Computed values

| compound | space group | method | remark | static k value | measured |
|---|---|---|---|---|---|
| PbHfO3 | Pbam | PBE0 | - | 98.6 | static permittivity = 390 (300 K, at 100 kHz) |
| lead chlorapatite (Pb5(PO4)3Cl) | - | revPBE+D3 | - | 46.7 | static permittivity = 47.5 |
| cubic gallium arsenide | - | r²SCAN+rVV10 | - | 13.4 | static permittivity = 13.2 (cubic) |
| cubic spinel cadmium chromite | - | PBEsol+U | on the crystal relaxed again in that, with a U of 2.8 eV on Cr | 10.6 | - |
| cubic aluminum arsenide | - | revPBE | - | 11.5 | static permittivity = 10.06 (300 K) |
| scheelite-type sodium periodate | - | revPBE | - | 13.8 | static permittivity = 6.3 (scheelite structure, polycrystal, 298 K) |
| paraelectric antimony sulfoiodide | - | PBEsol | - | 51.4 | SbSI (phase not stated): static permittivity = 2200 (273 K) |
| BaMnO3 | P63mc | LDA | - | 34.0 | - |
| 6H-perovskite Ba3MgSb2O9 | - | revPBE+D3 | - | 19.8 | static permittivity = 21.5 (ceramic, at 5.1 GHz) |
| inverse perovskite lithium barium fluoride | - | LDA | - | 12.8 | static permittivity = 11.71 (cubic) |
| BaZnP2O7 | P-1 | RPBE | - | 11.2 | - |
| perovskite potassium magnesium fluoride | - | PBEsol | - | 7.1 | static permittivity = 5.39 (single crystal, infrared reflectivity at room temperature) |
| tetragonal Bi2O2Se (bismuth oxyselenide) | I4/mmm | r²SCAN+rVV10 | - | 237.0 | static permittivity = 510 (in the basal plane, oscillator fit to far-infrared reflectivity) |
| CdCl2-type nickel chloride | - | PBEsol | - | 6.4 | - |
| orthorhombic BaY2ZnO5 | Pnma | r²SCANh | - | 18.6 | static permittivity = 15.4 (ceramic, microwave frequency) |
| rock-salt RbBr | Fm-3m | r²SCAN+rVV10 | - | 4.5 | static permittivity = 4.8 |
| tetragonal scheelite bismuth vanadate | - | PBE | - | 84.5 | BiVO4 (monoclinic scheelite): static permittivity = 68 (ceramic, at microwave frequency) |
| trigonal Mn4Nb2O9 | P-3c1 | revPBE+D3 | D3 may have made this false | 24.1 | static permittivity = 16 (at microwave frequency) |
| chalcopyrite ZnSiP2 | I-42d | HSE06+D3 | - | 10.4 | static permittivity = 11.2 |
| CaSnSiO5 | C2/c | r²SCAN+D3 | - | 19.2 | static permittivity = 11.4 (polycrystal, microwave dielectric measurement) |
| nickel orthoborate kotoite | - | r²SCAN, with HSE06's ε∞ | - | 7.2 | - |
| rock-salt KBr | Fm-3m | r²SCAN+D3 | - | 4.6 | static permittivity = 4.81 |
| galena (lead sulfide) | - | HSE06+D3 | - | 130.0 | static permittivity = 169 (rock salt) |
| C-type scandium oxide | - | PBEsol | - | 16.6 | static permittivity = 14 (bixbyite) |